compound, space group, case, theory, remark, E_form [eV per atom], measured
rhombohedral PbGeF₂I₂, "R-3m, #166", -, rev-vdW-DF2, -, -1.31, -
Cd3Se2Te, P-3m1, -, r²SCAN, -, -0.54, -
cobalt blue (CoAl₂O₄), -, -, GGA-PBE, -, -2.38, formation enthalpy = -1948.9 kJ/mol (298 K)
yellow-phase CsPbI₃, -, -, GGA-PBEsol, -, -1.22, formation enthalpy = -538.9 kJ/mol (solution calorimetry in DMSO)
rhombohedral CuAsTe₂, "R-3m, #166", -, GGA-PBEsol, -, 0.02, -
monoclinic PtNi₇Si₈, "Cm, #8", -, MACE-MPA-0 (machine-learned potential), -, -0.52, -
cubic Rb₂AgSbBr₆, "Fm-3m, #225", -, SevenNet-l3i5 (machine-learned potential), -, -1.13, -
tetragonal GeBi₂Se₂Te₂, "I-4m2, #119", -, LAK, doubtful: it includes the strain energy of another functional's geometry, 0.03, -
trigonal CdGeNAs, "P3m1, #156", -, PET-OMat-S (machine-learned potential), -, 0.12, -
orthorhombic ordered PtGa₁.₇₅Al₀.₂₅, "Amm2, #38", -, DFT-LDA, doubtful: it includes the strain energy of another functional's geometry, -0.63, -
rhombohedral Li₄Au₂SnPb, "R3m, #160", -, PBEsol+D3(BJ), doubtful: it includes the strain energy of another functional's geometry, -0.51, -
Ni2TiO4, Fd-3m, -, WC, doubtful: it includes the strain energy of another functional's geometry, -1.81, -
TiIrSi4, Amm2, -, r²SCAN, -, -0.24, -
Cd2STe, P4/mmm, -, PET-OMat-S (machine-learned potential), -, -0.31, -
orthorhombic Ca₂OI₂, "Cmmm, #65", -, GGA-PBE, -, -1.93, -
CuIn4GaS8, F-43m, -, GGA-PBE, -, -0.54, -
rhombohedral Cu₆InAuS₄, "R-3, #148", -, GGA-PBE, doubtful: it includes the strain energy of another functional's geometry, 0.07, -
rock salt ZnTe, -, -, revPBE, -, -0.17, "ZnTe (F-43m): formation enthalpy = -119 kJ/mol, or -0.618 eV per atom (at 298 K)"
rhombohedral PbCdSnTe₄, "R3m, #160", -, rev-vdW-DF2, -, -0.30, -
orthorhombic Au₂NiIn, "Pmmm, #47", -, GGA-PBE, -, 0.00, -
tetragonal KLaSn₂O₆, "P4/mmm, #123", relaxed from the Cm phase, GGA-PBE, doubtful: it includes the strain energy of another functional's geometry, -2.08, -
tetragonal LaGeAs, "I-4m2, #119", -, GGA-PBE, -, -0.79, -
trigonal ZrTa₅CN₅, "P3m1, #156", -, GGA-PBEsol, -, -1.23, -
orthorhombic TiTeO₄, "Cmmm, #65", -, MACE-MPA-0 (machine-learned potential), -, -2.06, -